Computed values

MACE-MPA-0 (machine-learned potential) gives Mo2Fe2NiSi4 [P3m1] a lowest optical phonon at the zone centre (negative if imaginary) of 62.45 cm⁻¹. DFT (PBEsol) predicts that MnZn2O3 [Cm] (using the CoZn2O3 cell parameters) has a net moment of 0.00 μB per atom. r2SCAN meta-GGA gives Ti2SeS [Pmc21] a density of states within about 0.2 eV of the Fermi level of 0.470 states/eV per atom. DFT-LDA predicts that ZrPb4Ge5 [I-4] (remark: doubtful: it includes the strain energy of another functional's geometry) has an energy of formation of 0.34 eV per atom. PBE+D3(BJ) predicts that NaLiB2O4 [I-4] (uniaxial strain ε = -2.4% along [110]) has a hole mass (harmonic mean over directions) of 3.782 m_e, an energy relative to the unstrained cell of 2.724 meV/atom and a uniaxial stress, positive in tension of -4.680 GPa. HSE06 hybrid DFT predicts that AlSb [F-43m] (uniaxial strain ε = -0.5% along [111]) has a calculated smallest direct gap of 2.332 eV. As measured, unstrained AlSb (F-43m) has a smallest direct gap of 2.21 eV (298 K). HSE06@PBE predicts that a freestanding sheet of ordered MoTe1.5S0.5 (biaxial strain ε∥ = +1.2%) has a calculated band gap of 1.40 eV. optB88-vdW predicts that BaMn2SbBi [P3m1] has a density of states within about 0.2 eV of the Fermi level of 0.313 states/eV per atom and a largest spin moment on one atom of 3.690 μB. PET-OMat-S (machine-learned potential) gives Pb2SiGe3 [Cm] (+1.2% uniaxial strain along [001]) a volume of 29.4 Å³ per atom. MACE-MPA-0 (machine-learned potential) predicts that Ti3NO3 [R-3m] (remark: without LO-TO splitting) has a top optical phonon of 584 cm⁻¹. DFT (PBE) predicts that BaSrNBr [R3m] (remark: doubtful: it includes the strain energy of another functional's geometry) has an energy of formation of -1.27 eV per atom. DFT (PBE) predicts that a freestanding sheet of In2Ga2SSe3 (remark: doubtful) has an electron affinity of 4.15 eV. GW (G₀W₀@PBEsol) gives ordered Cs0.5K0.5Cl [R-3m] (under 2 GPa) a calculated band gap of 7.86 eV. PBE+U gives GdAl3B3 [P63/mmc] a volume of 15.0 Å³ per atom. DFT (PBE) gives GaAlAsSb [R3m] an energy of formation of -0.26 eV per atom. DFT-LDA predicts that Hf2ZrCN2 [C2] (Imm2 ordering) has a density of states within about 0.4 eV of the Fermi level of 0.252 states/eV per atom. DFT (PBEsol) gives VOF [Pnma] (remark: doubtful: it includes the strain energy of another functional's geometry) an energy relative to the R-3 structure of -30.25 meV/atom. DFT (PBEsol) predicts that HfTiV2O8 [P2] has a net moment of 0.17 μB per atom. PBE+D3(BJ) predicts that ZrCl4 [P2/c] has a lattice constant a of 6.325 Å, a lattice constant b of 7.407 Å, a lattice constant c of 6.208 Å, a density of 2.809 g/cm³, a mean distance to the nearest neighbour of 2.395 Å and a β of the conventional cell of 108.7 °. Measurements on it find a = 6.361, b = 7.407, c = 6.256 Å (X-ray diffraction, on the paper's own axes) and a density of 2.8 g/cm³ (monoclinic). DFT (PBE) predicts that ZrPtS4 [P3m1] (remark: doubtful: it includes the strain energy of another functional's geometry) has an energy of formation of -0.94 eV per atom. SevenNet-0+D3(BJ) (machine-learned potential) gives gamma-GaSe [R3m] ((0001)-plane biaxial strain: -0.8%) a volume of 24.5 Å³ per atom. Experimentally, unstrained GaSe (P63/mmc) has a volume of 24.24 Å³/atom (diffraction). r2SCAN meta-GGA gives Sr3Ir2O7 [Ccce] (uniaxial strain ε = -1% along [100]) a lattice constant a of 5.447 Å, a lattice constant b of 20.99 Å, a lattice constant c of 5.535 Å, a density of 7.970 g/cm³, a mean distance to the nearest neighbour of 2.117 Å and a shortest distance from O to its first shell of neighbours of 1.995 Å. In experiments on Sr3Ir2O7 (orthorhombic Ruddlesden-Popper n=2, Bbeb, Ccce), a = 5.511, b = 5.512, c = 20.883 Å (single crystal, 295 K, Bbeb setting, synchrotron single-crystal x-ray diffraction, on the paper's own axes). HSE06 hybrid DFT gives ordered In0.5Al0.5N [P3m1] (using the GaAlN2 cell parameters) a calculated smallest direct gap of 2.784 eV. Experiment gives In0.5Al0.5N (alloy, wurtzite, P63mc) an optical gap of 2.56 eV (film, sputtered on sapphire, degenerate n-type 10^20-10^21 cm-3, Burstein-Moss shifted). DFT (PBE) gives YCoGa5 [P4/mmm] ((001)-plane biaxial strain: +3%) a density of states within about 0.2 eV of the Fermi level of 0.334 states/eV per atom, an energy relative to the unstrained cell of 15.05 meV/atom and a mean in-plane stress, positive in tension of 4.525 GPa.